- LaYAgZn in P4mm, neutral Y vacancy, 32-atom cell: r²SCAN density of states within about 0.4 eV of the Fermi level 0.841 states/eV per atom
- orthorhombic ordered Mg0.5Cd0.5S0.5Se0.5 (010) surface in Pmc2_1, slab thickness = 14.4 Å: PBEsol electron affinity 4.4 eV
- Cu2NiPd4 in C2/m: LDA net moment 0.1 μB per atom
- hexagonal ZnMg5 (11-20) surface in P-6m2, slab thickness = 9.4 Å: r²SCAN mean distance to the nearest neighbour 2.890 Å, distance between the film's outermost nuclei 7.890 Å, shortest distance between two atoms 2.547 Å
- TiIrAl5 in P4/mmm, neutral Ti-on-Al antisite (11-fold site), 28-atom cell: MS-B86bl density of states within about 0.4 eV of the Fermi level 0.435 states/eV per atom
- cubic RhNaFr2F6 in Fm-3m, Cl_F defect, sublattice concentration 1/18: HISS theoretical widest gap near the Fermi level 4.990 eV, theoretical gap between filled and empty levels 4.990 eV
- tetragonal Cu4Pt5W (101) surface in P4/mmm, slab thickness = 10.9 Å: PBEsol work function 5.1 eV
- triclinic TaHfSe2Te2 in P-1, neutral Se_Te defect (next to 1 Hf and 2 Ta), supercell size: 24 atoms, reference: pure elements: PET-MAD-S 1.6 (machine-learned potential) (remark: doubtful: it includes the strain energy of another functional's geometry) defect formation energy -0.8 eV
- cubic Mo2NbTi in Fm-3m, neutral V_Mo defect, supercell size: 32 atoms, reference: pure elements: MS-PBEl (remark: doubtful: it includes the strain energy of another functional's geometry) defect formation energy 2.5 eV
- rhombohedral MnBi2PdO6 in R3: r²SCAN (remark: not the ground state) lattice constant a 5.645 Å, lattice constant c 13.77 Å
- tetragonal Co4Ir (100) surface in I4/m, slab thickness = 8.4 Å: PBEsol density of states within about 0.2 eV of the Fermi level 1.491 states/eV per atom, spin polarisation near the Fermi level -31.01 %, largest spin moment on one atom 1.876 μB
- GeSiO4 in P-421m, (001) surface, 16.7 Å film: r2SCAN+D3(BJ) ionization potential 6.6 eV
- monoclinic Bi3Pd2Sr2 (100) surface in C2/m, slab thickness = 15.9 Å: PBEsol work function 3.1 eV
- hexagonal NiRbBr3 (10-10) surface in P6_3/mmc, slab thickness = 6.3 Å: r²SCAN (remark: not the ground state) surface energy 0.1 J/m²
- rhombohedral ordered Ga0.8Al0.2As0.8Sb0.2 in R3m, neutral V_Ga defect (site 1 of 4), supercell size: 30 atoms, reference: pure elements: HSE06 (remark: doubtful: it includes the strain energy of another functional's geometry) defect formation energy 3.6 eV
- orthorhombic ZnFrI3 in Cmc2_1: PBEsol mean electron mass 0.28 electron masses
- tetragonal ordered Sr0.5Ca0.5Se2 in P4/nbm: HSE06 volume 26 Å³ per atom
- VNi3 in Pmmn, (100) surface, 6.1 Å film: r²SCAN density of states within about 0.2 eV of the Fermi level 0.616 states/eV per atom
- trigonal ordered YAgTe0.25Se1.75 in P3m1: PBEsol energy of formation -1.2 eV per atom
- ScGaSi2O7 in C2: r²SCAN bulk modulus 179 GPa
- Y3ScAl4 in P4/mmm: mBEEF density of states within about 0.2 eV of the Fermi level 0.313 states/eV per atom
- ZrSi in C2/c: r²SCAN volume 18 Å³ per atom [experiment: ZrSi (Cmcm): volume = 17.49 Å³/atom (diffraction)]
- LiNbO2 in P63/mmc, Ni substituting for Nb, 1 in 8: BEEF-vdW (remark: doubtful: the moment doesn't fit the electron count, so bands are partly filled on this k-mesh) theoretical gap between filled and empty levels 0.000 eV
- beta-MoMgO4, In_Mo defect (site 1 of 2), sublattice concentration 1/4: PBEsol substitution energy 9.4 eV
- tetragonal ScLiK2Cl6 (100) surface in I4/m, slab thickness = 10.3 Å: HISS theoretical band gap 5.7 eV
- MoO3-II in P21/m, Bi substituting for Mo, 1 in 8: r2SCAN+rVV10 lattice constant a 3.897 Å, lattice constant b 3.728 Å, lattice constant c 7.108 Å, mean distance from the doped site to its 4 nearest neighbours 2.043 Å, change in volume per atom 1.501 %
- trigonal Sn2HfS6 in P-31m, 2D sheet, 3-layer slab: HISS theoretical band gap 2.3 eV
- orthorhombic Ag2H2F5 (010) surface in Immm, slab thickness = 9.6 Å: optPBE-vdW work function 7.3 eV
- tetragonal GeSiC (110) surface in I4_1md, slab thickness = 14.2 Å: LDA electron affinity 5.1 eV
- tetragonal Ir3Mg in I4/mmm, neutral H_i defect, Ir-rich limit, 32-atom supercell: rMS-RPBEl (remark: doubtful: it includes the strain energy of another functional's geometry) defect formation energy 0.6 eV
- Ca6SeTe5 in C2/m, (010) surface, 6.6 Å film: HSE06 ionization potential 4.5 eV
- orthorhombic Sn4CuNiCa2 (010) surface in Amm2, slab thickness = 10.9 Å: LDA (remark: doubtful: it includes the strain energy of another functional's geometry) surface energy 0.8 J/m²